Mg2SnTe3 (No. 164)
functional: HSE06
Hill-averaged shear modulus G_H: 27.66 GPa
Young's modulus (Voigt–Reuss–Hill average): 69.67 GPa
elastic tensor component C11: 82.49 GPa
elastic tensor component C12: 29.16 GPa
elastic tensor component C13: 32.73 GPa
elastic tensor component C33: 80.56 GPa

8H-SiC, under biaxial strain of -2.4% in the (11-20) plane
functional: CHGNet 0.3.0 (machine-learned potential)
strain energy: 9.938 meV per atom
mean in-plane stress (negative in compression): -7.025 GPa

NbIr3 (No. 221)
functional: HSE06
mean atomic volume: 14.6 Å3/atom
expt.: volume = 14.75 Å³/atom (diffraction)

B2 PdCu (No. 221)
functional: r2SCAN
ΔH_f: -0.13 eV/atom
expt.: formation enthalpy = -25.3 kJ/mol